Compound; Space group; System; Theory; Volume [Å³/atom]; measured
HgInPSe; R3m; -; HSE06+D3; 26.2; -
CsCu2TaSe4; Ama2; -; r2SCAN+rVV10; 27.1; -
AgGaSnTe4; I-4; -; r2SCAN+rVV10; 33.0; -
ScTa5C5; Cm; -; DFT-r2SCAN; 12.2; -
Hf5AgSn3; P63/mcm; -; r2SCAN+rVV10; 20.8; -
Sr8Pa3IrF44; P1; spin-restricted; DFT-r2SCAN; 14.9; -
SrZn3Ga; I4mm; -; DFT-r2SCAN; 20.1; -
SrTe3O8; P42/m; -; DFT-r2SCAN; 13.3; volume = 13.15 Å³/atom (295 K, diffraction)
Bi3Sb; R-3m; -; r2SCAN+rVV10; 34.6; -
InSbSe3; Pnma; -; r2SCAN+rVV10; 27.1; -
M'-TmTaO4; -; -; DFT-r2SCAN; 11.8; -
TiAu4; I4/m; -; DFT-r2SCAN; 17.0; -
AuBe8Sn3Si4As16; I-4; -; DFT-r2SCAN; 20.3; -
Au2InGa; P21/m; -; r2SCAN+rVV10; 19.3; -
KV3O8; P21/m; -; r2SCAN+rVV10; 12.8; -
Si2Te; Cmcm; -; r2SCAN+rVV10; 25.9; -